First-principles data

orthorhombic tetrasodium orthosilicate [Cmcm] | HSE06 | net spin moment: 0.00 μ_B/atom
orthorhombic IrNb2B2 [Immm] | PBE | net spin moment: 0.00 μ_B/atom
TlZnBr3 [Pm-3m] | r2SCAN+rVV10 | net spin moment: 0.00 μ_B/atom
hexagonal Al3Ga2HgBa3 [P-62m] | r²SCAN | net spin moment: 0.00 μ_B/atom
ReNiOs2 [Cmcm] | r²SCAN | net spin moment: 0.00 μ_B/atom
tetragonal YPS [P4/nmm] | r²SCAN | net spin moment: 0.00 μ_B/atom
Ac2Pt3Si [R-3m] | r²SCAN | net spin moment: 0.00 μ_B/atom
tetragonal TlCdPd2 [P4/mmm] | r²SCAN | net spin moment: 0.00 μ_B/atom
orthorhombic ZnBeK2As2 [Pmmn] | r2SCAN+rVV10 | net spin moment: 0.00 μ_B/atom
tetragonal Rh2CsSb2 [I4/mmm] | r²SCAN | net spin moment: 0.00 μ_B/atom
tetragonal Pd2HoSi2 [I4/mmm] | r²SCAN (remark: 4f moments left out) | net spin moment: 0.00 μ_B/atom
cubic PbMgLi2 [Fm-3m] | r²SCAN | net spin moment: 0.00 μ_B/atom
monoclinic BiLu4O4I [P2/m] | optB86b-vdW | net spin moment: 0.00 μ_B/atom
tetragonal AuTlF4 [P4/mbm] | r²SCAN | net spin moment: 0.00 μ_B/atom
Na5BrCl4 [I4/m] | PBE | net spin moment: 0.00 μ_B/atom
orthorhombic CuCs2P [Cmcm] | HSE06 | net spin moment: 0.00 μ_B/atom
TcRhSi2 [P21] | r²SCAN | net spin moment: 0.00 μ_B/atom
ThS2O7(SO4) [C2] | r2SCAN+rVV10 | net spin moment: 0.00 μ_B/atom
trigonal ScAgP2Se6 [P-31c] | r²SCAN | net spin moment: 0.00 μ_B/atom
orthorhombic holmium cobaltite [Pnma] | PBE (remark: 4f moments left out) | net spin moment: 0.00 μ_B/atom
tetragonal Au2CsAs [P4/nmm] | r²SCAN | net spin moment: 0.00 μ_B/atom
orthorhombic IrMnP [Pnma] | r²SCAN | net spin moment: 1.19 μ_B/atom
orthorhombic BiSrO2Cl [Cmcm] | r2SCAN+rVV10 | net spin moment: 0.00 μ_B/atom
tetragonal Al2FeMn [I4/mmm] | r²SCAN | net spin moment: 0.00 μ_B/atom; vs observed: Al2FeMn (alloy, Pm-3m): saturation moment per atom 0.4725 μB (5 K, vibrating sample magnetometry)